{"formula": "orthorhombic Pb2Zr2N3Br3", "sg": "Pmmm", "case": "keeping the Pb2Zr2N3Cl3 lattice", "xc": "r²SCAN", "computed VBM–CBM gap [eV]": 0.00}
{"formula": "TlI", "sg": "Cmcm", "experiment": "band gap 2.8 eV", "xc": "LDA", "computed VBM–CBM gap [eV]": 1.72}
{"formula": "wurtzite GaAs", "experiment": "GaAs (sphalerite, F-43m): band gap 1.43 eV (at Γ)", "xc": "WC", "computed VBM–CBM gap [eV]": 0.00}
{"formula": "Rb2Mg2SbBi", "sg": "P4mm", "xc": "PBE+D3(BJ)", "computed VBM–CBM gap [eV]": 0.66}
{"formula": "orthorhombic ZrPtGe2", "sg": "Pmn21", "xc": "GGA-PBEsol", "computed VBM–CBM gap [eV]": 0.00}
{"formula": "coesite (SiO2)", "sg": "C2/c", "case": "+2.25% biaxial strain in the (001) plane", "experiment": "unstrained SiO2 (quartz, P3121): band gap 9.3 eV (single crystal, 298 K, indirect)", "xc": "HSE06@PBE", "computed VBM–CBM gap [eV]": 7.47}
{"formula": "trigonal Cd3SSeTe", "sg": "P3m1", "case": "+3% (0001) biaxial strain", "xc": "PBEsol0", "computed VBM–CBM gap [eV]": 1.27}
{"formula": "pre-perovskite PbTiO3", "sg": "I4/m", "case": "+3.6% biaxial strain in the (001) plane", "xc": "GLLB-SC", "computed VBM–CBM gap [eV]": 4.01}
{"formula": "rhombohedral Ag2Co3F8", "sg": "R-3m", "xc": "GGA-PBEsol", "computed VBM–CBM gap [eV]": 0.00}
{"formula": "trigonal CoZnO2", "sg": "P3m1", "xc": "LDA+U", "remark": "not the ground state", "computed VBM–CBM gap [eV]": 0.81}
{"formula": "Zr2W3N5", "sg": "R-3m", "case": "on the lattice of Zr2V3N5", "xc": "GGA-PBE", "computed VBM–CBM gap [eV]": 0.00}
{"formula": "CdHfBr6", "sg": "R3", "xc": "PBE0@PBE", "computed VBM–CBM gap [eV]": 4.88}
{"formula": "NaCaAsO4", "sg": "Pnma", "case": "on the lattice of NaMnAsO4", "xc": "LDA", "computed VBM–CBM gap [eV]": 3.75}
{"formula": "CrCl3", "case": "freestanding sheet, +3% equibiaxial in-plane strain", "xc": "GGA-PBE", "computed VBM–CBM gap [eV]": 1.59}
{"formula": "monoclinic SiGeN2O", "sg": "P21", "case": "+2% (100) biaxial strain", "xc": "HSE06@PBE", "computed VBM–CBM gap [eV]": 5.11}
{"formula": "trigonal Zr2Si3C5", "sg": "P3m1", "xc": "SCAN", "computed VBM–CBM gap [eV]": 1.13}
{"formula": "baddeleyite-type TiO2", "sg": "P21/c", "experiment": "TiO2 (phase not stated): band gap 3.03 eV (0 K, direct)", "xc": "r2SCAN+rVV10", "computed VBM–CBM gap [eV]": 2.55}
{"formula": "ordered AlSe0.5S0.5", "case": "freestanding sheet", "xc": "HSE06@PBE", "computed VBM–CBM gap [eV]": 2.84}
{"formula": "Ga2GeSiO7", "sg": "Cm", "case": "on the lattice of In2GeSiO7", "xc": "r²SCAN", "computed VBM–CBM gap [eV]": 2.30}
{"formula": "monoclinic TiTaAl6", "sg": "C2/m", "case": "+2% (001) biaxial strain", "xc": "GGA-PBEsol", "computed VBM–CBM gap [eV]": 0.00}
{"formula": "orthorhombic Al3As2Sb", "sg": "Imm2", "case": "+1.6% axial strain in the [100] direction", "xc": "HSE", "computed VBM–CBM gap [eV]": 1.80}
{"formula": "monoclinic Al2GeSiO7", "sg": "Cm", "case": "(001) in-plane biaxial strain of -2.25%, no out-of-plane cell relaxation", "xc": "HSE06@PBE", "computed VBM–CBM gap [eV]": 5.89}
{"formula": "tetragonal NbO2", "sg": "I41/a", "case": "+1.5% (001) biaxial strain", "experiment": "NbO2 (distorted rutile, body-centred tetragonal, I41/a): band gap 0.88 eV (film, resistance versus temperature)", "xc": "r²SCAN", "computed VBM–CBM gap [eV]": 0.34}
{"formula": "LaLuO3", "sg": "P3m1", "case": "-1.6% uniaxial strain along [0001]", "experiment": "LaLuO3 (Pnma): optical gap 5.6 eV (at an unstated temperature, on a single crystal)", "xc": "AM05", "computed VBM–CBM gap [eV]": 4.20}
{"formula": "β-Ge3N4", "sg": "P63/m", "case": "-2.25% axial strain in the [1-100] direction", "xc": "HSE06@PBE", "computed VBM–CBM gap [eV]": 3.72}
{"formula": "ordered ZrSe1.5S0.5", "case": "freestanding sheet, +3% equibiaxial in-plane strain", "xc": "GGA-PBEsol", "computed VBM–CBM gap [eV]": 0.73}
{"formula": "trigonal Sc2GaN3", "sg": "P-3m1", "case": "keeping the Sc2InN3 lattice", "xc": "GGA-PBE", "computed VBM–CBM gap [eV]": 0.88}
{"formula": "tetragonal Cu2NF", "sg": "P-4m2", "case": "at a pressure of 15 GPa", "xc": "r²SCAN", "computed VBM–CBM gap [eV]": 0.00}
{"formula": "α-LiAlO2", "case": "-2.4% (0001) biaxial strain", "xc": "r²SCAN", "computed VBM–CBM gap [eV]": 7.96}
{"formula": "Hf2S2SeTe", "case": "freestanding sheet", "xc": "HSE", "remark": "doubtful: the step to a band edge, which was taken from another method's bands, may not hold here", "computed VBM–CBM gap [eV]": 0.66}
{"formula": "cubic Zr3VO8", "sg": "Pm-3m", "xc": "LDA", "computed VBM–CBM gap [eV]": 0.00}
{"formula": "ScTaFe3Pt3", "sg": "P-4m2", "case": "+2% biaxial strain in the (001) plane", "xc": "LDA", "computed VBM–CBM gap [eV]": 0.00}